Computed values

rev-vdW-DF2 run on SnPbS2, thin film exposing the (110) face, t_film ≈ 12 Å, surface ∥ parent {100}_cubic, outermost Pb → Hg finished: calculated electronic band gap = 0.00 eV
HSE06@PBE run on yttrium tantalate (YTaO4) (No. 4), (100) slab, 10.3 Å thick film finished: calculated electronic band gap = 4.89 eV [experiment: bulk YTaO4 (phase not stated): optical gap 5.0 eV (luminescence excitation spectrum)]
DFT-HSE06 run on Pb3SnO4 (No. 6), 2D slab, 2-layer finished: calculated electronic band gap = 2.41 eV
optB88-vdW run on WSSe (No. 8), 2D slab, 3-layer finished: calculated electronic band gap = 1.07 eV [experiment: WSSe (P3m1): optical gap 1.84 eV (film, 1 layer, photoluminescence band centre)]
DFT-PBEsol run on ordered YSc1.5In0.5AlN4 (No. 6) finished: calculated electronic band gap = 0.65 eV
DFT-HSE06 run on YVO4 (I41/amd) finished: calculated electronic band gap = 4.46 eV [experiment: band gap 3.8 eV]
HSE06@PBE run on Al7P3Sb4 (No. 5) finished: calculated electronic band gap = 1.76 eV
DFT (LDA) run on ordered SnSe0.5S0.5 (No. 123) finished: calculated electronic band gap = 0.00 eV
DFT-PBE run on PdNiGe (No. 129), (001) slab, 12.6 Å thick film finished: calculated electronic band gap = 0.00 eV
DFT-PBE run on Fe2GaAs (No. 4) (remark: doubtful: so small a gap may close between the k-points) finished: calculated electronic band gap = 0.02 eV
GLLB-SC run on Pb2SnSTe2 (Cm) finished: calculated electronic band gap = 0.91 eV
DFT-PBEsol run on Ta2SiC (No. 123) finished: calculated electronic band gap = 0.00 eV
DFT (LDA) run on HfSnSi2O8 (No. 1) finished: calculated electronic band gap = 3.16 eV
DFT (LDA) run on AlGa5As6 (No. 8) (remark: doubtful: the gap is so narrow that the bands may be crossed or inverted) finished: calculated electronic band gap = 0.13 eV
DFT-PBEsol run on 2H-elemental silver, (0001) slab, 4.7 Å thick film finished: calculated electronic band gap = 0.00 eV [experiment: bulk Ag (phase not stated): band gap 0 eV (a metal, no gap)]
HSE03 run on ZnSnSb2 (I-42d) finished: calculated electronic band gap = 0.35 eV [experiment: band gap 0.4 eV]
DFT-PBE run on RuCuAl4 (No. 97), (100) slab, 5.9 Å thick film finished: calculated electronic band gap = 0.00 eV
DFT-HSE06 run on Bi3SbTe6 (No. 6), 2D slab, 2-layer finished: calculated electronic band gap = 0.79 eV
rSCAN run on InGaSSe (R3m), sheet, 1 layer finished: calculated electronic band gap = 1.77 eV
DFT-HSE06 run on half-Heusler ScAuSn (No. 216), (110) slab, 11.5 Å thick film finished: calculated electronic band gap = 0.00 eV
r2SCAN+D4 run on ordered Cd0.5Zn0.5O (No. 156) finished: calculated electronic band gap = 0.43 eV
DFT-PBEsol run on CrFe2Al (No. 225) finished: calculated electronic band gap = 0.00 eV
DFT-HSE06 run on SnGeO4 (I41md), (110) surface, 7.0 Å film (remark: doubtful: the step to a band edge, which was taken from another method's bands, may not hold here) finished: calculated electronic band gap = 3.09 eV
DFT-HSE06 run on ferroelectric lithium tantalate (No. 161) finished: calculated electronic band gap = 5.37 eV [experiment: band gap 4.7 eV]
RPBE run on ordered PtGe0.5Si0.5 (No. 51), (100) slab, 9.9 Å thick film finished: calculated electronic band gap = 0.00 eV
GW (G₀W₀@PBE) run on PbSbAsO6 (No. 149) finished: calculated electronic band gap = 3.63 eV
DFT-HSE06 run on NaCl-type calcium telluride finished: calculated electronic band gap = 2.25 eV [experiment: optical gap 4.1 eV]
DFT-HSE06 run on BaBiO2Cl (No. 63) finished: calculated electronic band gap = 4.49 eV [experiment: band gap 3.71 eV (powder, UV-vis diffuse reflectance)]
DFT-r2SCAN run on InAlN2 (P3m1), (11-20) surface, 8.3 Å film finished: calculated electronic band gap = 1.28 eV [experiment: Al0.5In0.5N (alloy, wurtzite, P63mc): optical gap 2.56 eV (film, sputtered on sapphire, degenerate n-type 10^20-10^21 cm-3, Burstein-Moss shifted)]
DFT (LDA) run on Fe2CoNi (No. 123), (110) slab, 6.2 Å thick film finished: calculated electronic band gap = 0.00 eV
DFT-PBE run on Ga5AlPN2As3 (No. 6) finished: calculated electronic band gap = 0.00 eV
r2SCAN+D3(BJ) run on BiIr2NbS8 (Pmn21) finished: calculated electronic band gap = 0.15 eV